Calculated properties

At the PET-OMat-S (machine-learned potential) level, Ir2CoPdSi2 (P3m1) (-3% biaxial strain in the (0001) plane, other dimensions held) shows a strain energy Es of 46.19 meV per atom and an average in-plane stress (σxx + σyy)/2 (tensile > 0) of -19.94 GPa.
According to hybrid DFT (HSE06), LiNbIrGa (F-43m, No. 216) has a theoretical Eg of 1.03 eV.
At the SG4 level, SrGaAlSe4 (P4/nbm, No. 125) shows a volume per atom of 25.8 A^3/atom.
At the PET-OMat-S (machine-learned potential) level, SiGe3 (P-4m2) (remark: without LO-TO splitting) shows a top zone-centre optical mode of 383 1/cm.
According to DFT-LDA, MoRuIrO6 (P3m1, No. 156) (-2.4% biaxial strain parallel to (0001)) has a density of states within about 0.2 eV of the Fermi energy of 0.476 states/eV per atom, a degree of spin polarisation around EF of -30.30 % and a maximum local spin moment of 1.438 Bohr magnetons.
According to DFT (PBEsol), TiWAl6 (C2/m) (-0.5% uniaxial strain along [100]) has a theoretical Eg of 0.00 eV.
According to HISS, UGe3 (Pm-3m, No. 221) has a theoretical Eg of 0.00 eV. Experiment gives it a band gap of 0 eV (a metal, no gap).
At the DFT (r2SCAN) level, K2Ca2SbBi (P4mm, No. 99) shows a volume per atom of 40.0 A^3/atom.